Calculated properties

formula & space group & case & theory & theoretical LDA band gap [eV] & experiment \\
\hline
CaCoSc$_2$SbI$_4$ & #160 & compare: mixture & LDA & 0.70 & - \\
Ta$_4$CN$_3$ & #194 & compare: mixture & LDA & 0.00 & - \\
MgGe(BO$_3$)$_2$ & #148 & compare: mixture & LDA & 4.59 & - \\
Cs$_{11}$Sb$_3$O$_{13}$ & #1 & compare: mixture & LDA & 0.94 & - \\
LuMg2 & Cmcm & compare: structure & LDA & 0.00 & - \\
Al2Si2O7 & P21/c & compare: mixture & LDA & 5.34 & - \\
Ba7Ta8O24 & Pm-3m & compare: mixture & LDA & 0.00 & - \\
hexagonal diamond Si & #194 & compare: elements & LDA & 0.27 & band gap 1.2 eV (4-layer polytype, optical transmission) \\
ordered HfGe$_{0.5}$Si$_{1.5}$ & #59 & compare: mixture & LDA & 0.00 & - \\
Ba$_5$BeTa$_{24}$O$_{66}$ & #1 & compare: mixture & LDA & 3.46 & - \\
ThIr2 & Fd-3m & compare: mixture & LDA & 0.00 & band gap 0 eV (a metal, no gap) \\
LuScO$_2$ & #166 & compare: mixture & LDA & 0.00 & - \\